DFT results

r²SCAN+rVV10 run on MgSiB₂O₆ in No. 148 finished: compression modulus = 185 GPa
r2SCAN run on Sc₆C₂O₂N in No. 12 finished: compression modulus = 153 GPa
r2SCAN run on tetragonal zinc phosphide finished: compression modulus = 74 GPa
r2SCAN run on Ti₅B₆ in No. 65 finished: compression modulus = 226 GPa
r²SCAN+U run on Nb₂Ti₂Cu₃O₁₂ in No. 201 finished: compression modulus = 229 GPa
r²SCAN+U run on CuBa₂TeO₆ in No. 139 finished: compression modulus = 121 GPa
r2SCAN run on PbTa2O6 in P4/mmm finished: compression modulus = 219 GPa
r2SCAN run on iron diantimonide (FeSb₂) in No. 58 finished: compression modulus = 80 GPa [lab value: bulk modulus 84 GPa (orthorhombic marcasite-type, high-pressure compression experiment)]